DFT results

As measured, Ba2WO5 (Pnma) has a band gap of 3.9 eV (powder, UV-vis diffuse reflectance). Ba2WO5 in Pnma, #62 was studied in revM06, where its calculated widest gap in the density of states around EF equals 6.342 eV and its calculated electronic gap between occupied and empty levels equals 6.342 eV.

Within vdW-DF-cx, the (110) surface of Fe8Si in I4/mmm (10.3 Å film) is found to have a density of states within about 0.2 eV of the Fermi energy of 1.085 states/eV per atom, a spin polarisation near the Fermi level of -22.20 % and a maximum local spin moment of 2.559 μ_B.

Within MACE-MPA-0 (machine-learned potential), a neutral titanium vacancy defect (site 1 of 2) in Ti4InSnC2 in P-6m2, #187 (32-atom cell, μi = μi(pure element)) is found to have a formation enthalpy of 3.9 eV.

A neutral tantalum-on-zirconium antisite defect in a sheet of Zr2TaS6 (27-atom supercell) was studied in r2SCAN+SOC (remark: doubtful: the cells may differ in a second way, such as a distortion that only some of them made, so their differences needn't come from the stated change), where its density of states within about 0.4 eV of the Fermi energy equals 0.278 states/eV per atom.

CoNi3Ge2Si2 in Amm2, #38 was studied in HSE06, where its density of states within about 0.4 eV of the Fermi energy equals 0.146 states/eV per atom.

Within HSE06, Na4BeAlSi4O12Cl in I-4 is found to have a calculated widest gap in the density of states around EF of 6.404 eV and a calculated electronic gap between occupied and empty levels of 6.404 eV.

Within LDA, a neutral Al vacancy (next to 10 Al and 2 Ti) in TiAl7 in Fm-3m (32-atom cell) is found to have a density of states within about 0.4 eV of the Fermi energy of 0.585 states/eV per atom.

Within DD-RSH-CAM, neutral interstitial hydrogen in RbYIn2Cl6 in R3, #146 (30-atom supercell) (remark: doubtful) is found to have a calculated widest gap in the density of states around EF of 2.345 eV.